{"compound": "(1 1 0)-oriented Ni4Rh surface", "space_group": "I4/m", "system": "d_slab = 7.9 Å", "method": "DFT-HSE06", "remark": "doubtful: it includes the strain energy of another functional's geometry", "surface energy γ [J/m^2]": 1.77}
{"compound": "ZnAgPtSc", "space_group": "F-43m", "method": "MACE-MPA-0 (machine-learned potential)", "mean atomic volume [Å^3/atom]": 17.0}
{"compound": "Ag3Br3Cl2", "space_group": "Cm", "method": "DFT-r2SCAN", "formation energy per atom [eV per atom]": -0.52}
{"compound": "ordered Ge0.75Si0.25", "space_group": "C2", "system": "Ga incorporated on the Si sublattice (next to 3 Ge and 1 Si), site fraction 1/6", "method": "PET-OMat-S (machine-learned potential)", "ΔE_sub [eV]": 0.00}
{"compound": "VNi", "space_group": "P4/nmm", "system": "Au substituting for Ni, 1 in 16", "method": "DFT-r2SCAN", "length of lattice vector a [Å]": 2.965, "c-axis length [Å]": 5.474, "mean dopant-site bond length (CN = 14) [Å]": 2.716, "per-atom volume change ΔV/V_0 [%]": 1.992}
{"compound": "Ag3BaSb2", "space_group": "P-1", "system": "neutral N interstitial, 24-site supercell", "method": "BEEF-vdW", "near-Fermi-level density of states (DOS, window half-width ≈ 0.4 eV) [states/eV per atom]": 0.242}
{"compound": "(0001)-oriented Ni3PtCo3 surface", "space_group": "P63/m", "system": "d_slab = 10.2 Å", "method": "DFT-r2SCAN", "avg. NN distance r_NN [Å]": 2.462, "geometric slab thickness excluding atomic radii [Å]": 8.431, "shortest interatomic distance [Å]": 2.435}
{"compound": "gamma′-Ni3Al", "space_group": "Pm-3m", "system": "(311) surface, 5.3 Å film", "method": "vdW-DF2", "net spin moment [μ_B/atom]": 0.16}
{"compound": "Ag2Pd3Sn", "space_group": "C2/m", "method": "PET-OMAD-S (machine-learned potential)", "mean atomic volume [Å^3/atom]": 16.0}
{"compound": "Sc3LaI4Br4", "space_group": "Cm", "method": "rVV10", "near-Fermi-level density of states (DOS, window half-width ≈ 0.4 eV) [states/eV per atom]": 0.810, "frequency of the highest optical mode at Γ in the computed cell [1/cm]": 230.2}
{"compound": "Pd5Mn", "space_group": "Amm2", "system": "neutral Pd monovacancy (site 1 of 3), 36-site supercell", "method": "DFT-PBEsol", "average outward displacement of the defect's nearest neighbors [Å]": -0.041, "maximum atomic displacement in the host lattice [Å]": 0.092}
{"compound": "SrRuPb2O6", "space_group": "P21/c", "system": "(001) surface, 16.6 Å film", "method": "vdW-DF-cx", "vacuum work function [eV]": 3.85}
{"compound": "HfSrO3", "space_group": "R-3c", "system": "vanadium incorporated on the Hf sublattice, site fraction 1/6", "method": "MS-PBEl", "net spin magnetization integrated over the cell [μB]": 1, "largest local spin magnetic moment μ_spin [μB]": 0.954}
{"compound": "V2BaO6", "space_group": "C2/m", "system": "P incorporated on the O sublattice (site 2 of 3), site fraction 1/36", "method": "DFT-HSE06", "calculated widest gap in the density of states around E_F [eV]": 2.059, "calculated HOMO-LUMO gap [eV]": 2.059, "net spin magnetization integrated over the cell [μB]": 1, "largest local spin magnetic moment μ_spin [μB]": 0.526}
{"compound": "Sn8AgAu4Pd3", "space_group": "P-3m1", "system": "neutral Ag-on-Au antisite defect (next to 2 Pd and 6 Sn), 48-site supercell", "method": "optB88-vdW", "near-Fermi-level density of states (DOS, window half-width ≈ 0.4 eV) [states/eV per atom]": 0.381}
{"compound": "AlWO4", "space_group": "C2/m", "system": "Ir incorporated on the Al sublattice, site fraction 1/8", "method": "DFT-r2SCAN", "length of lattice vector a [Å]": 9.185, "b [Å]": 5.725, "c-axis length [Å]": 4.591, "mean dopant-site bond length (CN = 6) [Å]": 2.019, "per-atom volume change ΔV/V_0 [%]": 1.557}
{"compound": "(0 1 0)-oriented HgAg2GeS3Se surface", "space_group": "Cm", "system": "d_slab = 11.9 Å", "method": "DFT-PBEsol", "ionization energy [eV]": 5.94}
{"compound": "(1 1 0)-oriented PbClBr surface", "space_group": "Pnma", "system": "d_slab = 5.9 Å", "method": "DFT-r2SCAN", "ionization energy [eV]": 6.95}
{"compound": "H2CuFe2As2O10", "space_group": "P-1", "method": "DFT-r2SCAN", "remark": "not the ground state", "length of lattice vector a [Å]": 5.143, "b [Å]": 5.285, "c-axis length [Å]": 7.551}
{"compound": "(1 0 0)-oriented RuCrTa6 surface", "space_group": "I4/mmm", "system": "d_slab = 4.5 Å", "method": "r2SCAN+rVV10", "surface energy γ [J/m^2]": 3.12}
{"compound": "wakefieldite (VYO4)", "system": "Pd incorporated on the Y sublattice, site fraction 1/8", "method": "DFT-PBEsol", "net spin magnetization integrated over the cell [μB]": 1, "largest local spin magnetic moment μ_spin [μB]": 0.514}
{"compound": "(0001)-oriented InPt3 surface", "space_group": "P63/mmc", "system": "d_slab = 6.9 Å", "method": "r2SCAN+rVV10", "remark": "doubtful", "near-Fermi-level density of states (DOS, window half-width ≈ 0.2 eV) [states/eV per atom]": 0.986}
{"compound": "(0 0 1)-oriented La2Sb surface", "space_group": "Pnma", "system": "d_slab = 15.7 Å", "method": "HSE12", "near-Fermi-level density of states (DOS, window half-width ≈ 0.2 eV) [states/eV per atom]": 0.794}
{"compound": "Mg2C", "space_group": "Fm-3m", "system": "Ge incorporated on the Mg sublattice, site fraction 1/32", "method": "optPBE-vdW", "remark": "doubtful", "net spin magnetization integrated over the cell [μB]": 0.222, "largest local spin magnetic moment μ_spin [μB]": 0.025}
{"compound": "Sn2AsTe", "space_group": "P-3m1", "system": "neutral Sn monovacancy (next to 6 Te), 36 atoms per supercell, pure elements as reference", "method": "DFT-r2SCAN", "formation enthalpy [eV]": 0.23}
{"compound": "Sr2Ag5Al3", "space_group": "C222", "system": "Li substituting for Ag (site 4 of 4), 1 in 15", "method": "mBEEF", "remark": "doubtful: it includes the strain energy of another functional's geometry", "ΔE_sub [eV]": 0.05}
{"compound": "AgC4NH3I", "space_group": "P-1", "method": "r2SCANh", "calculated widest gap in the density of states around E_F [eV]": 2.479, "calculated HOMO-LUMO gap [eV]": 2.479, "experiment": "optical gap = 2.92 eV (powder, diffuse reflectance)"}
{"compound": "AsP3", "space_group": "Pm", "system": "isolated sheet, N = 2 layers", "method": "DFT (LDA)", "remark": "doubtful", "ionization energy [eV]": 5.21}
{"compound": "GeS2", "space_group": "Fdd2", "method": "PET-OMAD-S (machine-learned potential)", "formation energy per atom [eV per atom]": -0.35, "experiment": "GeS2 (P21/c): formation enthalpy = -125 kJ/mol (at 298 K, by fluorine bomb calorimetry)"}
{"compound": "(11-20)-oriented K3Cl2I surface", "space_group": "P-3m1", "system": "d_slab = 4.6 Å", "method": "DFT-PBEsol", "conduction band minimum below the vacuum level [eV]": 1.56}
{"compound": "NaLuPd6O8", "space_group": "Pm-3", "system": "neutral Na-on-Pd antisite, 32-atom cell, from the pure elements", "method": "mBEEF", "remark": "doubtful: it includes the strain energy of another functional's geometry", "formation enthalpy [eV]": -1.61}
{"compound": "ZnPt5Mn2", "space_group": "Pbam", "method": "MACE-MPA-0 (machine-learned potential)", "mean atomic volume [Å^3/atom]": 15.0}